Task: estimate the AFQMC on the volume (with the RPA's size correction and r2SCAN+rVV10's curve) result for orthorhombic sodium tetrafluoroaluminate [Cmcm].
Answer: volume by AFQMC 11.94 Å³ per atom and bulk modulus by AFQMC 66 GPa
Experimentally, it has a volume of 11.86 Å³/atom (293 K, diffraction).

Q: What does r2SCAN+rVV10 give for tetragonal ordered Mg0.5Hg0.25Zn0.25Po [I-4]?
A: The formation energy is -0.4 eV per atom.

Task: estimate the DFT-r2SCAN result for MnNi3N [P4/mmm].
Answer: volume 11 Å³ per atom

Q: What does DFT-r2SCAN give for CaEu(CO3)2 [R-3]?
A: The volume is 13 Å³ per atom.

Q: What does DFT-r2SCAN give for the (100) surface plane of orthorhombic Al1 La1 Mg1 [Imma]?
A: The surface energy is 1.1 J/m².

Q: What does DFT-r2SCAN give for hexagonal B1 La1 Pt4 [P6/mmm]?
A: The formation energy is -0.9 eV per atom.

Q: What does PBEsol+DMFT at 600 K with a fixed double counting give for YMnIn [Imma] (double counting: fixed, kelvin: 600)?
A: The magnetic ions' share of the states at the poorer edge of the gap by DMFT, taken as 0 if there is no gap or a wide band sets it is 0.0 %.

Q: What does DFT-r2SCAN give for rhombohedral Ca1 F6 Hg1 Pd1 [R-3]?
A: The formation energy is -2.3 eV per atom.

Task: estimate the DFT-PBE result for hexagonal Lu1 Pd1 Tl1 [P-62m].
Answer: magnetic moment 0.0 μB per atom

Task: estimate the r2SCAN+rVV10 result for tetragonal Sn1 Te3 Tl4 [I4/mcm].
Answer: magnetic moment 0.0 μB per atom

Task: estimate the DFT-r2SCAN result for orthorhombic Au3 Eu1 [Cmcm].
Answer: volume 22 Å³ per atom

Q: What does DFT-r2SCAN give for tetragonal ordered Sr0.5Ca0.5MgSi [P4mm]?
A: The formation energy is -0.5 eV per atom.

Q: What does r2SCAN+U give for orthorhombic YMO [Pnma]?
A: The calculated least direct gap is 0.54 eV.
Experimentally, YMnO3 (hexagonal, P63cm) has an optical gap of 1.28 eV (single crystal, 298 K, absorption edge).

Task: estimate the DFT-r2SCAN result for monoclinic Ni1 O4 Te1 [P2_1/c].
Answer: density 6.33 g/cm³, energy above competing phases -55 meV/atom and cohesive energy 4.17 eV/atom

Task: estimate the DFT-r2SCAN result for monoclinic Ni1 O6 Os1 Y2 [P2_1/c].
Answer: magnetic moment 0.0 μB per atom

Task: estimate the DFT-r2SCAN result for orthorhombic Ir1 Ni1 Sr1 [Imma].
Answer: density 10.50 g/cm³, cohesive energy 4.71 eV/atom and states at Fermi level 0.58 per eV per atom